Fe3Pd2 in I4/mmm was studied in DFT-PBEsol (remark: doubtful), where its density of states within about 0.2 eV of the Fermi level equals 0.743 states/eV per atom and its spin polarisation near the Fermi level equals -33.27 %.
BiTiO3 in Pm-3m was studied in PBEsol+U, where its density of states within about 0.2 eV of the Fermi level equals 0.446 states/eV per atom.
AlB2-type magnesium diboride was studied in DFT-PBE, where its density of states within about 0.2 eV of the Fermi level equals 0.235 states/eV per atom and its mean Fermi velocity equals 8.337 10⁵ m/s.
Within DFT (LDA), MnFeCo2 in P4/mmm is found to have a density of states within about 0.2 eV of the Fermi level of 0.645 states/eV per atom, a mean Fermi velocity of 2.729 10⁵ m/s, a spin polarisation near the Fermi level of 54.72 % and a largest spin moment on one atom of 2.856 μB.
Within DFT-PBEsol, Mo2GeSi3 in Amm2 (on the lattice of Ta2GeSi3) is found to have a density of states within about 0.2 eV of the Fermi level of 0.146 states/eV per atom.
Within r²SCAN+rVV10, rock salt tin antimonide in Fm-3m (remark: doubtful) is found to have a density of states within about 0.2 eV of the Fermi level of 0.387 states/eV per atom.
Within DFT-PBE, FePtNi6 in P4/mmm is found to have a density of states within about 0.2 eV of the Fermi level of 1.202 states/eV per atom, a spin polarisation near the Fermi level of -62.44 % and a largest spin moment on one atom of 2.843 μB.
VWC in Pmn2_1 (uniaxially strained by +1.6% along [100], zero transverse strain) was studied in DFT-PBEsol, where its density of states within about 0.2 eV of the Fermi level equals 0.521 states/eV per atom, its energy relative to the unstrained cell equals 4.828 meV/atom and its uniaxial stress, positive in tension equals 7.982 GPa.
PtAgCuAl in Pmmm (under biaxial strain of +2% in the (001) plane, other dimensions fixed) was studied in PBE+SOC, where its density of states within about 0.2 eV of the Fermi level equals 0.384 states/eV per atom and its mean Fermi velocity equals 6.666 10⁵ m/s.
Within rev-vdW-DF2, V2S2SeTe in P3m1 is found to have a density of states within about 0.2 eV of the Fermi level of 0.545 states/eV per atom, a spin polarisation near the Fermi level of -25.85 % and a largest spin moment on one atom of 0.737 μB.
B2 iron monoaluminide was studied in vdW-DF-cx, where its density of states within about 0.2 eV of the Fermi level equals 1.087 states/eV per atom, its spin polarisation near the Fermi level equals -71.71 % and its largest spin moment on one atom equals 0.723 μB. Experiment gives FeAl (Pm-3m) an ordered moment of 0 μB (for Fe).
KYTiTaO6 in P4mm was studied in LAK, where its density of states within about 0.2 eV of the Fermi level equals 0.285 states/eV per atom.
Within DFT-PBE, MoRu3 in P-6m2 (uniaxially strained by +3% along [11-20], zero transverse strain) is found to have a density of states within about 0.2 eV of the Fermi level of 1.005 states/eV per atom, a mean Fermi velocity of 4.484 10⁵ m/s and a uniaxial stress, positive in tension of 12.42 GPa.
hcp silver (under biaxial strain of -3.6% in the (0001) plane, other dimensions fixed) was studied in DFT-PBEsol, where its density of states within about 0.2 eV of the Fermi level equals 0.287 states/eV per atom and its mean Fermi velocity equals 13.28 10⁵ m/s.
Within PBE+rVV10L, WAg in Pmma is found to have a density of states within about 0.2 eV of the Fermi level of 0.717 states/eV per atom and a mean Fermi velocity of 4.318 10⁵ m/s.
Within RPBE, RuIr in P-6m2 is found to have a density of states within about 0.2 eV of the Fermi level of 0.868 states/eV per atom and a mean Fermi velocity of 5.606 10⁵ m/s.
Within DFT (LDA), NbMoRuCo in Pmmm ((100) in-plane biaxial strain of +1%) is found to have a density of states within about 0.2 eV of the Fermi level of 1.022 states/eV per atom, a mean Fermi velocity of 4.616 10⁵ m/s, an energy relative to the unstrained cell of 2.386 meV/atom and a mean in-plane stress, positive in tension of 2.851 GPa.
TiNbO4 in I-4m2 (at the lattice parameters of NbWO4) was studied in DFT (LDA), where its density of states within about 0.2 eV of the Fermi level equals 0.476 states/eV per atom.
Within optB88-vdW, indium antimonide in P4/nmm (remark: doubtful) is found to have a density of states within about 0.2 eV of the Fermi level of 0.511 states/eV per atom and a mean Fermi velocity of 7.650 10⁵ m/s.
Within DFT-PBE, TaNb2C3 in P-3m1 is found to have a density of states within about 0.2 eV of the Fermi level of 0.343 states/eV per atom.
Within DFT-PBE, NaLaRu2O6 in I-42m (-1.6% biaxial strain in the (001) plane) (remark: doubtful) is found to have a density of states within about 0.2 eV of the Fermi level of 0.396 states/eV per atom and a spin polarisation near the Fermi level of -47.78 %.
Within DFT-r2SCAN, Ta4NbC5 in P-6m2 (at the lattice parameters of Ta4NbN5) is found to have a density of states within about 0.2 eV of the Fermi level of 0.687 states/eV per atom, a shear modulus (Hill average) of 157.9 GPa, a Young's modulus (Hill average) of 416.3 GPa, an elastic constant C11 of 638.8 GPa, an elastic constant C12 of 265.7 GPa and an elastic constant C13 of 194.8 GPa.
Within DFT-r2SCAN, NbZn2 in Fd-3m (at the lattice parameters of ZrZn2) is found to have a density of states within about 0.2 eV of the Fermi level of 0.421 states/eV per atom.
Within DFT-r2SCAN, PtCu in P4mm is found to have a density of states within about 0.2 eV of the Fermi level of 0.673 states/eV per atom.